DFT results

With GGA-PBEsol, we obtain for HfEuO₂S (#123) (in the EuTiO₂S lattice) a maximum local spin moment of 6.589 Bohr magnetons.

Calculations on NbSSe (#160) (in the MoSSe lattice) with PBE+D3(BJ) yield an average nearest-neighbor distance of 2.478 Å and a mean distance d_avg of the 6 nearest atoms from the Nb site of 2.502 Å.

With EAM (force field), we obtain for Co5Pd2 (C2/m) a frequency of the lowest Γ-point optical mode (negative values denote imaginary frequencies) of 94.32 cm^-1.

Measurements on BeSe (F-43m) find a highest zone-centre phonon of 501 cm⁻¹ (film, Raman scattering). Calculations on zinc-blende BeSe (F-43m) (-3.6% uniaxial strain along [111]) with PBE+D3(BJ) (remark: without LO-TO splitting) yield a maximum zone-center phonon frequency (no LO-TO splitting) of 552 cm^-1.